| Crystal | Space group | System | Theory | Remark | Result | measured |
|---|---|---|---|---|---|---|
| monoclinic SnGe3Te4 | Pm | - | rev-vdW-DF2 | doubtful: the gap is so narrow that the bands may be crossed or inverted | calculated smallest direct gap 0.437 eV | - |
| tetragonal HoAgSe2 | I41/amd | - | r²SCAN | - | magnetic moment 0.98 μB per atom | - |
| tetragonal TlGaF4 | I-4m2 | - | PBE | - | elastic constant C13 12.44 GPa; elastic constant C33 24.06 GPa; elastic constant C44 3.10 GPa; Poisson's ratio (Hill average) 0.374; longitudinal speed of sound in a polycrystal 2.255 km/s; transverse speed of sound in a polycrystal 1.010 km/s | - |
| cubic perovskite BaMoO3 | Pm-3m | - | PET-OMat-S (machine-learned potential) | - | volume 14.2 Å³ per atom | - |
| PbMg5S2Se4 | Cm | - | PBEsol | - | hole mass (harmonic mean over directions) 0.756 m_e | - |
| orthorhombic InGaAlSb3 | Imm2 | +1% biaxial strain in the (100) plane | PBEsol | - | energy relative to the unstrained cell 1.896 meV/atom; mean in-plane stress, positive in tension 0.979 GPa | - |
| orthorhombic GeSi2O6 | C222 | -0.75% biaxial strain in the (001) plane | PBEsol | - | energy relative to the unstrained cell 0.709 meV/atom; mean in-plane stress, positive in tension -0.862 GPa | - |
| monoclinic Fe2NiPdB4 | Pm | - | PBEsol | - | mean distance from the Pd site to its 7 nearest neighbours 2.233 Å | - |
| rhombohedral Ga3Al2P5 | R3m | on the lattice of Ga3Al2As5 | PBE | - | mean distance to the nearest neighbour 2.481 Å; mean distance from the P site to its 4 nearest neighbours 2.485 Å | - |
| tetragonal SrSnBi2 | I4/mmm | -0.8% uniaxial strain along [110] | PET-OMAD-S (machine-learned potential) | - | volume 29.9 Å³ per atom | - |
| AlN | Fm-3m | +1.6% biaxial strain in the (111) plane | PBE+D2 | without LO-TO splitting | highest zone-center phonon 426 cm⁻¹ | AlN (F-43m): highest zone-centre phonon = 646 cm⁻¹ (film, infrared spectroscopic ellipsometry) |
| Td-tungsten ditelluride | - | - | rVV10 | - | formation energy -0.01 eV per atom | formation enthalpy = -38 kJ/mol (single crystal, 298.15 K, fluorine combustion calorimetry) |
| rhombohedral MgCd7O8 | R3m | - | PBEsol+D3 | - | calculated band gap 0.00 eV | - |
| tetragonal BaTiO2Te | I4mm | - | HSE03 | - | calculated band gap 0.00 eV | - |
| monoclinic Hf3TiO8 | P2/m | at 3 GPa | WC | - | volume 11.7 Å³ per atom | - |
| SiGe | Cm | +3.6% biaxial strain in the (001) plane | Tersoff (force field) | - | energy relative to the unstrained cell 27.48 meV/atom; mean in-plane stress, positive in tension 5.481 GPa | - |
| orthorhombic tantalum disilicide | Fddd | - | PBEsol | - | formation energy -0.54 eV per atom | TaSi2 (P6222): formation enthalpy = -27.9 kcal/mol, or -0.403 eV/atom (298 K) |
| tetragonal Ba2TiSnO6 | P4/mmm | -2.4% uniaxial strain along [001] | rigid-ion Morse (force field) | - | energy relative to the unstrained cell 4.613 meV/atom; uniaxial stress, positive in tension -4.709 GPa | - |
| low cristobalite (silica) | - | +2.4% uniaxial strain along [100] | PET-MAD-S 1.6+D3(BJ) (machine-learned potential) | - | volume 14.1 Å³ per atom | unstrained SiO2 (P41212): volume = 14.27 Å³/atom (296 K, diffraction) |
| trigonal Ga2AlBAs4 | P3m1 | - | HSE06 | - | calculated smallest direct gap 0.603 eV | - |
| Mg3HgS2Se2 | Pmm2 | - | PET-OMat-S (machine-learned potential) | - | shear modulus (Hill average) 17.00 GPa; Young's modulus (Hill average) 45.65 GPa | - |
| MnCoPdNi | Pmm2 | - | revPBE | - | magnetic moment 1.58 μB per atom | - |
| trigonal WMoCSi | P3m1 | - | PBE | - | lowest optical phonon at the zone centre (negative if imaginary) 163.7 cm⁻¹ | - |
| rhombohedral Co3NiAl4 | R3 | -0.5% uniaxial strain along [11-20] | MEAM (force field) | - | volume 12.3 Å³ per atom | - |